{"formula": "trigonal K₂AgCoCl₆", "sg": "P3̄m1, No. 164", "xc": "r2SCAN", "effective mass of electrons [m_0]": 1.79}
{"formula": "orthorhombic ordered Al₂Se₂Te₀.₅S₀.₅", "sg": "Pmm2, No. 25", "case": "+3% biaxial (100) strain at constant perpendicular cell length", "xc": "PBEsol", "strain energy per atom [meV atom⁻¹]": 9.011, "direction-averaged in-plane stress σip (positive for tension) [GPa]": 1.738}
{"formula": "Be3Zn3Se5Te", "sg": "P3m1", "xc": "PBEsol", "lowest q = 0 optical phonon frequency ν_opt (minus sign if imaginary) [1/cm]": 29.44}
{"formula": "monoclinic vanadium(V) sulfide", "sg": "P2₁/m, No. 11", "case": "ε_[010] = +0.5%, uniaxial", "xc": "rev-vdW-DF2", "calculated band gap [eV]": 0.00}
{"formula": "orthorhombic ordered CoCl₀.₅I₂.₅", "sg": "Amm2, No. 38", "xc": "rev-vdW-DF2", "remark": "doubtful", "directionally averaged hole effective mass (harmonic mean) [m_0]": 2.197}
{"formula": "rhombohedral Ba₂LaTaO₆", "sg": "R3̄, No. 148", "xc": "HSE06+BSE", "remark": "doubtful", "binding energy of the first direct exciton [eV]": 0.670, "photon energy of the first optically allowed exciton resonance [eV]": 4.798, "589 nm refractive index with excitonic contributions included": 2.192}
{"formula": "orthorhombic BaNiO₂", "sg": "Cmcm, No. 63", "xc": "r²SCAN50", "calculated band gap [eV]": 6.74}
{"formula": "tetragonal Ba₂Nb₅O₉", "sg": "P4/mmm, No. 123", "case": "+1% (001) biaxial strain", "xc": "r²SCAN+SOC", "cell volume per atom [Å³ per atom]": 13.6, "observed": "unstrained Ba2Nb5O9 (P4/mmm): volume = 13.29 Å³/atom (diffraction)"}
{"formula": "orthorhombic Cu₃In₂Bi", "sg": "Amm2, No. 38", "case": "under an applied pressure of 5 GPa", "xc": "PET-MAD-S 1.6 (machine-learned potential)", "cell volume per atom [Å³ per atom]": 18.1}
{"formula": "orthorhombic Fe₇Ni", "sg": "Cmmm, No. 65", "xc": "PBEsol", "magnetic moment [Bohr magnetons per atom]": 1.99}
{"formula": "BaScAgSe3", "sg": "P21/m", "case": "-1.6% biaxial strain in the (001) plane", "xc": "SCAN0", "calculated minimum direct band gap [eV]": 2.470}
{"formula": "orthorhombic Y₂Pt₂In", "sg": "Immm, No. 71", "xc": "PET-OMat-S (machine-learned potential)", "remark": "without LO-TO splitting", "ω_max(Γ) [1/cm]": 176}
{"formula": "rhombohedral AgAu₃Bi₄O₈", "sg": "R3̄m, No. 166", "xc": "HSE06", "remark": "doubtful", "formation energy per atom [eV per atom]": -0.61}
{"formula": "famatinite Cu3SbS4", "sg": "I-42m", "case": "+1% uniaxial strain along [001], other dimensions held", "xc": "PET-OMAD-S (machine-learned potential)", "strain energy per atom [meV atom⁻¹]": 0.547, "uniaxial stress (+ tensile, − compressive) [GPa]": 0.928}
{"formula": "tetragonal CuMoFe₂Pt₄", "sg": "P4/mmm, No. 123", "case": "-0.75% (001) biaxial strain", "xc": "PBEsol+DMFT", "calculated band gap [eV]": 0.00}
{"formula": "monoclinic FrNa₂LiCu₂P₂", "sg": "C2/m, No. 12", "case": "under an applied pressure of 4 GPa", "xc": "r2SCAN", "median of the energy distribution of optical transitions [eV]": 3.438}
{"formula": "triclinic C₇H₆N₄Se₃", "sg": "P1̄, No. 2", "xc": "HSE12s", "calculated band gap [eV]": 2.48}
{"formula": "triclinic ordered Sr₂AsCl₀.₅Br₀.₅", "sg": "P1̄, No. 2", "case": "under an applied pressure of 1.5 GPa", "xc": "HSE06", "calculated band gap [eV]": 1.16}
{"formula": "monoclinic TeBr₃", "sg": "Cm, No. 8", "xc": "vdW-DF", "calculated band gap [eV]": 1.48}
{"formula": "Cr4NiGaS8", "sg": "F-43m", "xc": "PBEsol", "DOS within ~0.4 eV of EF [states/eV per atom]": 0.439, "DOS spin polarization near EF [%]": 58.18, "Voigt–Reuss–Hill shear modulus [GPa]": 20.22, "Hill Young's modulus EH [GPa]": 56.69, "elastic constant C11 [GPa]": 139.1, "elastic constant C12 [GPa]": 74.58}
{"formula": "Ni5Au3", "sg": "Cmmm", "xc": "HSE06", "remark": "doubtful: the cell isn't fully relaxed", "formation energy per atom [eV per atom]": -0.05}
{"formula": "KLiSn4Cl10", "sg": "I422", "case": "at 3 GPa", "xc": "r2SCAN", "directionally averaged hole effective mass (harmonic mean) [m_0]": 1.013}
{"formula": "PtRh3Al", "sg": "Imm2", "xc": "optPBE-vdW", "DOS within ~0.2 eV of EF [states/eV per atom]": 1.044}
{"formula": "trigonal ordered Ga₀.₇₅Al₀.₂₅N", "sg": "P3m1, No. 156", "case": "ε_[0001] = -1.6%, uniaxial", "xc": "r2SCAN", "cell parameter a [Å]": 3.177, "cell length c [Å]": 20.25, "density [g/cm3]": 5.480, "avg. NN distance rNN [Å]": 1.919, "minimum first-shell distance around Al [Å]": 1.876, "d_max from Al to its first coordination shell [Å]": 1.913}
{"formula": "Mg2SnCdSe4", "sg": "C2/m", "xc": "AK13", "calculated band gap [eV]": 1.03}
{"formula": "cubic Li₂PtBr₆", "sg": "Fm3̄m, No. 225", "xc": "PBEsol", "remark": "without LO-TO splitting", "ω_max(Γ) [1/cm]": 250}
{"formula": "Li4ZrS4", "sg": "I-42m", "xc": "LDA", "directionally averaged hole effective mass (harmonic mean) [m_0]": 1.407}
{"formula": "LaNiAs2", "sg": "P4/nmm", "case": "+1% biaxial strain in the (001) plane", "xc": "PBEsol+DMFT", "calculated band gap [eV]": 0.00}
{"formula": "triclinic C₁₀H₄Cl₅NO₂S", "sg": "P1̄, No. 2", "case": "ε_[001] = -2%, uniaxial", "xc": "r²SCAN+D3(BJ)", "remark": "without LO-TO splitting", "ω_max(Γ) [1/cm]": 3206}
{"formula": "tetragonal Al₂SSe₂", "sg": "I4₁md, No. 109", "xc": "rSCAN", "calculated band gap [eV]": 3.11}
{"formula": "monoclinic ZrTi₆C₂N₅", "sg": "Cm, No. 8", "xc": "MS2", "DOS within ~0.4 eV of EF [states/eV per atom]": 0.334}
{"formula": "tetragonal TiNi₆Sb", "sg": "P4/mmm, No. 123", "xc": "r2SCAN", "DOS within ~0.2 eV of EF [states/eV per atom]": 0.507}